Task: estimate the PBE+D3(BJ) result for Bi6 Se5 Te1 (P3m1).
Answer: lattice parameter a 4.253 Å, c lattice constant 22.86 Å, calculated density 8.237 g/cm^3 and average distance from each atom to its closest neighbor 2.966 Å

Q: What does DFT-PBE give for Ca2 Fe1 Si3 (P6/mmm)?
A: The lattice parameter a is 9.261 Å and the c lattice constant is 4.206 Å.

Q: What does PBE+D3(BJ) give for I2 Mo1 P2 W1 (P-6m2)?
A: The lattice parameter a is 3.362 Å, the c lattice constant is 12.22 Å, the calculated density is 8.268 g/cm^3, the average distance from each atom to its closest neighbor is 2.616 Å, the shortest W–X distance (X in the first shell) is 2.441 Å and the longest W–neighbour distance in the first coordination sphere is 2.441 Å.

Q: What does PBE+D3(BJ) give for Mo1 Re1 Te8 W2 (Pm) (-1.6% axial strain in the [100] direction)?
A: The lattice parameter a is 6.194 Å, the length of lattice vector b is 3.462 Å, the c lattice constant is 13.69 Å, the calculated density is 9.476 g/cm^3, the average distance from each atom to its closest neighbor is 2.717 Å and the shortest W–X distance (X in the first shell) is 2.713 Å.

Task: estimate the DFT-PBE result for CrCoNi2B4 (Pm).
Answer: lattice parameter a 4.030 Å, length of lattice vector b 2.994 Å, c lattice constant 5.370 Å, calculated density 6.960 g/cm^3, average distance from each atom to its closest neighbor 1.964 Å and lattice angle β of the conventional cell 90.91 degrees

Q: What does DFT-PBEsol give for SrMnBi2 (I-4m2)?
A: The lattice parameter a is 4.504 Å, the c lattice constant is 22.36 Å, the calculated density is 8.209 g/cm^3, the average distance from each atom to its closest neighbor is 3.046 Å, the shortest Mn–X distance (X in the first shell) is 2.781 Å and the longest Mn–neighbour distance in the first coordination sphere is 2.781 Å.

As measured, unstrained NaS (α, Na2O2 type, P-62m) has a density of 2.01 g/cm³. As measured, unstrained NaS (P-62m) has a = 7.629, c = 5.394 Å (X-ray rotation and powder photographs).
Q: What does DFT-PBE give for α-NaS (P-62m) (+2% biaxial strain in the (0001) plane)?
A: The lattice parameter a is 7.824 Å, the c lattice constant is 5.351 Å, the calculated density is 1.933 g/cm^3, the average distance from each atom to its closest neighbor is 2.545 Å, the shortest Na–X distance (X in the first shell) is 2.903 Å and the longest Na–neighbour distance in the first coordination sphere is 2.991 Å.

Q: What does DFT-PBE give for Hf3ZrO8 (Amm2)?
A: The lattice parameter a is 3.598 Å, the length of lattice vector b is 7.193 Å, the c lattice constant is 10.48 Å, the calculated density is 9.239 g/cm^3, the average distance from each atom to its closest neighbor is 2.066 Å and the shortest Hf–X distance (X in the first shell) is 2.062 Å.

Q: What does DFT-PBEsol give for SiC2 (silicon dicarbide) (P-3m1) ((0001) plane strained biaxially by -1%)?
A: The lattice parameter a is 2.885 Å, the c lattice constant is 7.442 Å, the calculated density is 3.226 g/cm^3, the average distance from each atom to its closest neighbor is 1.626 Å, the shortest Si–X distance (X in the first shell) is 1.820 Å and the longest Si–neighbour distance in the first coordination sphere is 1.820 Å.

Task: estimate the DFT (LDA) result for ordered NiSi0.25Ge0.75 (P21/m) ((010) plane strained biaxially by +0.8%).
Answer: lattice parameter a 5.288 Å, length of lattice vector b 3.334 Å, c lattice constant 11.39 Å, calculated density 7.953 g/cm^3, average distance from each atom to its closest neighbor 2.293 Å and shortest Ni–X distance (X in the first shell) 2.259 Å

Experimentally, unstrained SiO2 (high-quartz, P6222) has a = 5.038, c = 5.46 Å. Experimentally, unstrained SiO2 (β-quartz, P6222) has a density of 2533 kg/m³ (high-temperature phase).
Q: What does DFT-PBEsol give for high quartz (silica) ((0001) plane strained biaxially by -0.8%)?
A: The lattice parameter a is 5.045 Å, the c lattice constant is 5.620 Å, the calculated density is 2.416 g/cm^3, the average distance from each atom to its closest neighbor is 1.615 Å, the shortest Si–X distance (X in the first shell) is 1.615 Å and the longest Si–neighbour distance in the first coordination sphere is 1.615 Å.

Q: What does DFT-PBEsol give for Mg4 N4 Re1 (P-43m)?
A: The lattice parameter a is 4.818 Å, the calculated density is 5.040 g/cm^3 and the average distance from each atom to its closest neighbor is 2.065 Å.

As measured, CsFeS2 (Immm) has a = 5.42, b = 7.13, c = 11.92 Å (diffraction, on the paper's own axes). As measured, unstrained CsFeS2 (Immm) has a density of 3.64 g/cm³ (X-ray density, X-ray diffraction).
Q: What does DFT-PBE give for CsFeS2 (Immm) (+3% biaxial strain in the (001) plane)?
A: The lattice parameter a is 5.486 Å, the length of lattice vector b is 7.436 Å, the c lattice constant is 12.20 Å, the calculated density is 3.375 g/cm^3, the average distance from each atom to its closest neighbor is 2.553 Å and the shortest Fe–X distance (X in the first shell) is 2.224 Å.

Task: estimate the DFT-PBEsol result for Co1 Fe7 (Immm) ((001) plane strained biaxially by +0.5%).
Answer: lattice parameter a 2.812 Å, length of lattice vector b 3.967 Å, c lattice constant 15.78 Å, calculated density 8.488 g/cm^3, average distance from each atom to its closest neighbor 2.417 Å and shortest Fe–X distance (X in the first shell) 2.416 Å

Task: estimate the DFT-PBE result for Hf1 Nb2 O8 Zr1 (P-4m2) ((001) plane strained biaxially by -1.5%).
Answer: lattice parameter a 3.532 Å, c lattice constant 10.41 Å, calculated density 7.461 g/cm^3, average distance from each atom to its closest neighbor 2.039 Å, shortest Nb–X distance (X in the first shell) 2.025 Å and longest Nb–neighbour distance in the first coordination sphere 2.028 Å

Measurements on CdP4 (P21/c) find a = 5.27, b = 5.19, c = 7.66 Å (X-ray diffraction, on the paper's own axes) and a density of 3.9 g/cm³ (monoclinic).
Task: estimate the DFT-PBEsol result for CdP4 (cadmium tetraphosphide) (P21/c).
Answer: lattice parameter a 5.222 Å, length of lattice vector b 5.121 Å, c lattice constant 7.601 Å, calculated density 3.911 g/cm^3, average distance from each atom to its closest neighbor 2.273 Å and lattice angle β of the conventional cell 99.17 degrees

In the lab, Zr0.5Ti0.5O2 (orthorhombic, Pbcn) shows a density of 5.15 g/cm³ (theoretical density from unit cell).
Q: What does DFT-PBEsol give for ordered Zr0.5Ti0.5O2 (I-4m2)?
A: The lattice parameter a is 3.883 Å, the c lattice constant is 10.12 Å, the calculated density is 4.418 g/cm^3 and the average distance from each atom to its closest neighbor is 1.980 Å.

Task: estimate the DFT-PBEsol result for C6 Hf1 Nb2 Ta2 Ti1 (P3m1).
Answer: lattice parameter a 3.147 Å, c lattice constant 15.39 Å, calculated density 10.64 g/cm^3, average distance from each atom to its closest neighbor 2.214 Å, shortest Nb–X distance (X in the first shell) 2.225 Å and longest Nb–neighbour distance in the first coordination sphere 2.232 Å

Task: estimate the DFT-PBEsol result for S5 Sn1 W1 (C2).
Answer: lattice parameter a 15.17 Å, length of lattice vector b 7.289 Å, c lattice constant 9.580 Å, calculated density 3.386 g/cm^3, average distance from each atom to its closest neighbor 2.293 Å and lattice angle β of the conventional cell 121.0 degrees

Q: What does DFT-PBEsol give for Ge3Sn2SiN8 (Pm) (+3% uniaxial strain along [100])?
A: The lattice parameter a is 8.416 Å, the length of lattice vector b is 3.145 Å, the c lattice constant is 8.221 Å, the calculated density is 5.233 g/cm^3, the average distance from each atom to its closest neighbor is 1.838 Å and the shortest Ge–X distance (X in the first shell) is 1.828 Å.

Task: estimate the DFT (LDA) result for CoNi3GeSi3 (Pm) (+2.4% biaxial strain in the (001) plane).
Answer: lattice parameter a 5.300 Å, length of lattice vector b 3.302 Å, c lattice constant 5.515 Å, calculated density 6.742 g/cm^3, average distance from each atom to its closest neighbor 2.270 Å and shortest Si–X distance (X in the first shell) 2.247 Å

Q: What does DFT-PBE give for Ba3 Bi6 Mn4 Sb2 (Pbam)?
A: The lattice parameter a is 10.38 Å, the length of lattice vector b is 22.42 Å and the c lattice constant is 4.122 Å.

Experiment gives unstrained BeO (alpha, hexagonal, P63mc) a density of 3 g/cm³. Experiment gives unstrained BeO (wurtzite, P63mc) a = 2.698, c = 4.38 Å (298 K).
Task: estimate the DFT-PBEsol result for α-beryllium oxide ((0001) plane strained biaxially by -0.5%).
Answer: lattice parameter a 2.683 Å, c lattice constant 4.386 Å, calculated density 3.039 g/cm^3, average distance from each atom to its closest neighbor 1.640 Å, shortest Be–X distance (X in the first shell) 1.640 Å and longest Be–neighbour distance in the first coordination sphere 1.653 Å

Q: What does DFT-PBEsol give for Hf1 O8 Ti1 W2 (Pm) (-1% axial strain in the [010] direction)?
A: The lattice parameter a is 4.829 Å, the length of lattice vector b is 2.889 Å, the c lattice constant is 9.666 Å, the calculated density is 8.890 g/cm^3, the average distance from each atom to its closest neighbor is 1.969 Å and the shortest W–X distance (X in the first shell) is 1.943 Å.

When ZnSnO3 (R3c) is measured, a = 5.262, c = 14.003 Å (powder).
Q: What does DFT-PBEsol give for LiNbO3-type ZnSnO3 (R3c)?
A: The lattice parameter a is 5.286 Å, the c lattice constant is 14.03 Å, the calculated density is 6.812 g/cm^3, the average distance from each atom to its closest neighbor is 2.010 Å, the shortest Sn–X distance (X in the first shell) is 2.051 Å and the longest Sn–neighbour distance in the first coordination sphere is 2.113 Å.

As measured, BaMnSb2 (I4/mmm) has a = 4.53, c = 24.34 Å (D023).
Task: estimate the DFT-PBE result for BaMnSb2 (I4/mmm).
Answer: lattice parameter a 4.467 Å, c lattice constant 24.63 Å, calculated density 5.890 g/cm^3, average distance from each atom to its closest neighbor 3.055 Å, shortest Mn–X distance (X in the first shell) 2.736 Å and longest Mn–neighbour distance in the first coordination sphere 2.736 Å

Q: What does DFT-PBE give for Al2 Ca1 O6 Sr1 (P4/mmm)?
A: The lattice parameter a is 5.370 Å, the c lattice constant is 3.790 Å, the calculated density is 4.219 g/cm^3, the average distance from each atom to its closest neighbor is 2.052 Å, the shortest Ca–X distance (X in the first shell) is 2.663 Å and the longest Ca–neighbour distance in the first coordination sphere is 2.685 Å.

Experiment gives FeB2 (P6/mmm) a = 3.045, c = 3.035 Å (diffraction).
Q: What does DFT-PBEsol give for FeB2 (iron diboride) (P6/mmm)?
A: The lattice parameter a is 3.033 Å, the c lattice constant is 2.656 Å, the calculated density is 6.077 g/cm^3, the average distance from each atom to its closest neighbor is 1.900 Å, the shortest B–X distance (X in the first shell) is 1.751 Å and the longest B–neighbour distance in the first coordination sphere is 1.751 Å.

Q: What does DFT-PBEsol give for Hf2GeSiO8 (I-4) (at 12 GPa)?
A: The lattice parameter a is 4.719 Å, the c lattice constant is 10.21 Å, the calculated density is 8.557 g/cm^3, the average distance from each atom to its closest neighbor is 1.768 Å, the shortest Hf–X distance (X in the first shell) is 2.068 Å and the longest Hf–neighbour distance in the first coordination sphere is 2.226 Å.

Task: estimate the DFT-PBEsol result for N2 O3 Zr3 (Cmc21) ((100) plane strained biaxially by -1%).
Answer: lattice parameter a 3.992 Å, length of lattice vector b 10.59 Å, c lattice constant 10.62 Å, calculated density 5.173 g/cm^3, average distance from each atom to its closest neighbor 2.067 Å and shortest O–X distance (X in the first shell) 2.034 Å

Q: What does DFT-PBE give for ordered Mg0.75Zn0.25O (Cm)?
A: The lattice parameter a is 11.82 Å, the length of lattice vector b is 3.307 Å, the c lattice constant is 5.707 Å, the calculated density is 3.439 g/cm^3, the average distance from each atom to its closest neighbor is 1.988 Å and the lattice angle β of the conventional cell is 118.9 degrees.

As measured, unstrained PdCoO2 (delafossite, R-3m) has a = 2.83, c = 17.743 Å.
Q: What does DFT (LDA) give for PdCoO2 delafossite ((0001) plane strained biaxially by -1%)?
A: The lattice parameter a is 2.759 Å, the c lattice constant is 17.59 Å, the calculated density is 8.477 g/cm^3, the average distance from each atom to its closest neighbor is 1.888 Å, the shortest Co–X distance (X in the first shell) is 1.861 Å and the longest Co–neighbour distance in the first coordination sphere is 1.861 Å.